Task: estimate the revPBE+D3 result for full-Heusler Ru2MnGe.
Answer: ΔEf -0.33 eV atom⁻¹

Q: What does revPBE give for geikielite (magnesium titanium trioxide) (R-3, no. 148)?
A: The ΔEf is -2.79 eV atom⁻¹.
In the lab, it shows a formation enthalpy of -1570 kJ/mol (298 K, Kubaschewski's thermochemical tables).

Task: estimate the r2SCAN result for ottemannite ditin trisulfide.
Answer: atomization energy per atom 3.57 eV atom⁻¹

Task: estimate the RPBE result for gamma-CuBr (F-43m).
Answer: electronic part of the relative permittivity (εel) 5.76
Experimentally, it has an electronic permittivity of 4.4.

Q: What does AM05 give for Co2TiGa (Fm-3m)?
A: The ΔEf is -0.56 eV atom⁻¹.
In experiments on Co2TiGa (Fm-3m), the formation enthalpy is -217 kJ/mol, or -0.562 eV per atom (give or take 0.027, at 298 K, by direct synthesis calorimetry).

Q: What does PBE give for α-selenious anhydride?
A: The cell volume per atom is 16.8 Å³/atom.
When it is measured, the volume is 14.75 Å³/atom (286 K, diffraction).

Q: What does revPBE+D3 give for L10 iron platinum (P4/mmm, no. 123)?
A: The length of lattice vector a is 2.717 Å and the lattice constant c is 3.624 Å.
In the lab, it shows a = 2.719, c = 3.722 Å (ordered FePt, small tetragonal cell).

Task: estimate the HSE06+D3 result for rock-salt RbBr (Fm-3m).
Answer: static relative permittivity 4.6
Experimentally, RbBr (Fm-3m) has a static permittivity of 4.9 (NaCl structure, 298 K).